InSe [Pnnm], started as Pnnm; PBEsol (remark: doubtful); calculated Eg: 0.33 eV [experimental value: InSe (hexagonal): band gap = 1.32 eV (30 K)]
LiZnN [#215]; HSE06; calculated Eg: 1.86 eV [experimental value: LiZnN (F-43m): band gap = 1.91 eV (at an unstated temperature)]
ZrPtSi2 [#31], +3% biaxial strain parallel to (001); LDA; calculated Eg: 0.00 eV
Cs2PbGeBr6 [#225]; HSE06; calculated Eg: 1.45 eV
Pb2SbTaO6 [#25]; HSE06@PBE; calculated Eg: 1.41 eV
CdSn3O4 [Cm]; HSE06@PBE; calculated Eg: 1.48 eV
WMoS2Te2 [#187], -4.5% uniaxial deformation along [1-100], cell otherwise fixed; rVV10; calculated Eg: 0.00 eV
HfMoCN [#160]; revPBE; calculated Eg: 0.00 eV
Sc3InN4 [#221], -2.4% biaxial strain parallel to (001); LDA (VWN); calculated Eg: 0.20 eV
SnSi3CGe3 [#8], +3% biaxial strain parallel to (001); PBEsol; calculated Eg: 0.00 eV
V4AlSe8 [F-43m]; PBEsol; calculated Eg: 0.00 eV
HfZr3Se8 [#1]; AM05; calculated Eg: 0.25 eV
Mg2GeSiN4 [#82], at p = 10 GPa; PBE0@PBE; calculated Eg: 5.50 eV
Sn3GeSi2N8 [#6]; HSE06@PBE; calculated Eg: 2.48 eV
TaMoSe4 [P-3m1]; PBE; calculated Eg: 0.00 eV
BaZrO2 [#160], [0001] axis strained uniaxially by -2%; PBE; calculated Eg: 0.00 eV